Simulation summary

Calculations on Co3Ir2Si10 [R-3m] with PET-OMat-S (machine-learned potential) yield a formation energy from the elements of -0.45 eV atom⁻¹.
Calculations on MnP-type FeAs [Pnma] with DFT-LDA yield a net magnetization of 0.00 Bohr magnetons per atom.
Calculations on CuAu-ordered Ga2PAs [P-4m2] with DFT (PBEsol) yield an a-axis length of 3.922 Å, a unit cell dimension c of 5.548 Å, a density of 4.774 g/cm3 and an avg. NN distance r_NN of 2.388 Å.
With PET-OMat-S (machine-learned potential), we obtain for Al3NP2 [P3m1] a V/N of 17.2 Å^3/atom.
With DFT (PBEsol), we obtain for Cu3TaSe3S [R3m] (under biaxial strain of +1.5% in the (11-20) plane, other dimensions fixed) a ΔE vs. the undeformed cell of 2.452 meV/atom and a mean in-plane stress (negative in compression) of 1.356 GPa.
With MACE-MPA-0 (machine-learned potential), we obtain for ordered TiSi0.5Ge1.5 [C222] (under biaxial strain of +2% in the (001) plane) a V/N of 16.0 Å^3/atom.
Calculations on GaAl3PAs3 [Cm] (under uniaxial strain of -0.8% in the [010] direction) with WC yield a V/N of 22.2 Å^3/atom.
With DFT-LDA, we obtain for ordered Sn0.25Ge0.75C [C2/m] (remark: doubtful: it includes the strain energy of another functional's geometry) a formation energy from the elements of 0.62 eV atom⁻¹.
Calculations on InGa3Al2N6 [Cm] (under uniaxial strain of +2% in the [010] direction) with RPBE yield a hole effective mass m_h* harmonically averaged over directions of 0.542 m₀.
Calculations on ordered Ga0.5Al0.5P [R3m] with DFT (PBE) yield a formation energy from the elements of -0.53 eV atom⁻¹.
With DFT (PBEsol), we obtain for Pb4S2SeTe [Cmmm] an a-axis length of 8.629 Å, a b of 12.21 Å, a unit cell dimension c of 4.311 Å, a density of 8.040 g/cm3, an avg. NN distance r_NN of 3.018 Å and a shortest Se nearest-neighbour distance of 2.983 Å.
With GW (G0W0@PBE), we obtain for rocksalt LiH (applied [110]–[001] shear of +5.4%) a theoretical min. direct gap of 4.819 eV.
Calculations on NaLaHf2O6 [I-42m] with MACE-MPA-0 (machine-learned potential) yield a V/N of 13.5 Å^3/atom.
Calculations on TlAlCl4 [I4/mcm] with DFT (PBEsol) yield a V/N of 25.4 Å^3/atom.
With revTPSS, we obtain for CdNiSeTe [R3m] an electronic density of states near the Fermi level (within about 0.2 eV) of 1.002 states/eV per atom and an avg. Fermi velocity v_F of 3.716 10⁵ m/s.
Calculations on LiMg2Cd3O8 [R3m] (on the lattice of LiMg2Mn3O8) with DFT (PBEsol) yield an electronic density of states near the Fermi level (within about 0.4 eV) of 0.675 states/eV per atom.
Calculations on Pb4Ti2Sb2O13 [Imm2] (under biaxial strain of +1.5% in the (100) plane) with DFT-LDA (remark: doubtful) yield a hole effective mass m_h* harmonically averaged over directions of 0.997 m₀.
With BLYP, we obtain for a sheet of MgCuClBr3 an electronic density of states near the Fermi level (within about 0.2 eV) of 0.393 states/eV per atom, a near-E_F spin polarization of -35.20 % and a maximum spin magnetic moment on a single atom of 0.393 μB.
With MACE-MPA-0 (machine-learned potential), we obtain for LaCo2BO6 [R32] a V/N of 10.9 Å^3/atom.
Calculations on klockmannite CuSe with DFT (PBEsol) yield an electronic density of states near the Fermi level (within about 0.4 eV) of 0.329 states/eV per atom.
Calculations on SmNiFeIn2 [I-4m2] with DFT (PBEsol) yield an electronic density of states near the Fermi level (within about 0.2 eV) of 2.457 states/eV per atom, a near-E_F spin polarization of 65.05 % and a maximum spin magnetic moment on a single atom of 5.410 μB.
Calculations on NiCu3Al4 [Pmmm] (+2.4% uniaxial strain along [100]) with PET-OMat-S (machine-learned potential) yield a V/N of 12.9 Å^3/atom.
With DFT (PBEsol), we obtain for Cu2SiO4 [Fd-3m] a net magnetization of 0.29 Bohr magnetons per atom.
With DFT-LDA, we obtain for TiSn2Se6 [C2/m] an electronic density of states near the Fermi level (within about 0.2 eV) of 0.338 states/eV per atom.
Calculations on CdZnGa4O8 [F-43m] with DFT (PBE) yield a theoretical min. direct gap of 1.859 eV.
Calculations on GeSi9C2 [Pm] (+2% uniaxial strain along [100]) with PBE+D3 yield an electronic density of states near the Fermi level (within about 0.4 eV) of 0.099 states/eV per atom.
Calculations on GaSb [P4/mmm] with rev-vdW-DF2 (remark: doubtful: it includes the strain energy of another functional's geometry) yield a formation energy from the elements of 0.12 eV atom⁻¹. Measurements on GaSb (F-43m) find a formation enthalpy of -41.9 kJ/mol.
Calculations on HgBa2Ca2Zn3O8 [P4/mmm] with SevenNet-0 (machine-learned potential) yield a V/N of 15.7 Å^3/atom.
With r2SCAN meta-GGA, we obtain for VSnTe4 [P3m1] (FM spin arrangement) (remark: doubtful: it includes the strain energy of another functional's geometry) a formation energy from the elements of -0.22 eV atom⁻¹.
With PBE+U, we obtain for Ba2ScFeO5 [Imma] an a-axis length of 5.960 Å, a b of 15.70 Å and a unit cell dimension c of 6.076 Å.
Calculations on Ge2BiGaTe5 [P3m1] with rev-vdW-DF2 yield a V/N of 29.0 Å^3/atom.
Calculations on Zn6MnO8 [Fm-3m] with DFT (PBE) yield a density of 5.974 g/cm3, an avg. NN distance r_NN of 2.049 Å, an a-axis length of 8.616 Å and an average Zn-site bond length (6 nearest neighbors) of 2.162 Å.